{"compound": "Al6P5As", "space_group": "No. 115", "system": "under uniaxial strain of -0.8% in the [001] direction", "method": "HSE06 hybrid DFT", "calculated smallest direct gap [eV]": 2.172}
{"compound": "layered perovskite K2SrTa2O7", "system": "P = 12 GPa", "method": "r2SCAN meta-GGA", "volume [Å³ per atom]": 13.2, "experimental value": "K2SrTa2O7 (I4/mmm) at ambient pressure: volume = 14.42 Å³/atom (diffraction)"}
{"compound": "ordered Ba0.25Sr0.5Ca0.25S", "space_group": "No. 65", "method": "GGA-PBEsol", "static dielectric constant": 12.4}
{"compound": "CaLa2Ru", "space_group": "No. 123", "method": "PET-OMat-S (machine-learned potential)", "elastic constant C44 [GPa]": 10.16, "Poisson's ratio (Hill average)": 0.369, "longitudinal speed of sound in a polycrystal [km/s]": 2.879, "transverse speed of sound in a polycrystal [km/s]": 1.313, "elastic Debye temperature [K]": 138.3}
{"compound": "ordered Sc2S0.5Se1.5Te", "space_group": "No. 160", "method": "HSE06+D3(BJ)", "mean electron effective mass [electron masses]": 0.56}
{"compound": "H2P2ZrO6", "space_group": "No. 164", "method": "r2SCAN+D3(BJ)", "volume [Å³ per atom]": 12.4, "experimental value": "volume = 12.89 Å³/atom (diffraction)"}
{"compound": "YSc5WO12", "space_group": "No. 1", "system": "ε_biax = +2% in the (001) plane, all other strains zero", "method": "HSE06 hybrid DFT", "calculated band gap [eV]": 4.66}
{"compound": "ordered Mg0.5Cd0.25Zn0.25Te", "space_group": "No. 38", "method": "r2SCAN meta-GGA", "remark": "without LO-TO splitting", "highest zone-center phonon frequency [cm⁻¹]": 267}
{"compound": "K3RbCl4F4", "space_group": "Amm2", "method": "SevenNet-l3i5 (machine-learned potential)", "transverse speed of sound in a polycrystal [km/s]": 1.500, "elastic Debye temperature [K]": 173.5}
{"compound": "Ba4Tl3InSb4", "space_group": "No. 8", "method": "HSE06 hybrid DFT", "remark": "doubtful: it includes the strain energy of another functional's geometry", "energy of mixing from BaTlSb and BaInSb in the P63mc structure [meV/atom]": 1.705}
{"compound": "Na2LiAu3C6", "space_group": "R32", "method": "GGA-PBEsol", "mean electron effective mass [electron masses]": 0.29}
{"compound": "CsCl-type VRu", "system": "(110) biaxial strain, ε = +3%", "method": "r2SCAN+rVV10", "calculated band gap [eV]": 0.00, "experimental value": "unstrained VRu (CsCl type, Pm-3m): band gap = 0 eV (a metal, no gap)"}
{"compound": "gadolinium oxyfluoride", "space_group": "No. 129", "method": "GGA-PBEsol", "remark": "without LO-TO splitting", "highest zone-center phonon frequency [cm⁻¹]": 522}
{"compound": "Nb6IrNi", "space_group": "No. 200", "method": "GGA-PBEsol", "density of states within about 0.2 eV of the Fermi level [states/eV per atom]": 0.804, "shear modulus (Hill average) [GPa]": 92.87, "Young's modulus (Hill average) [GPa]": 244.1, "elastic constant C11 [GPa]": 405.6, "elastic constant C12 [GPa]": 125.2, "elastic constant C44 [GPa]": 70.08}
{"compound": "Mg4IrAgSn2", "space_group": "No. 187", "method": "HSE06 hybrid DFT", "remark": "doubtful: it includes the strain energy of another functional's geometry", "formation energy [eV per atom]": -0.30}
{"compound": "K2AgLiTeSe", "space_group": "No. 24", "method": "GGA-PBEsol", "lowest optical phonon at the zone centre (negative if imaginary) [cm⁻¹]": 48.92}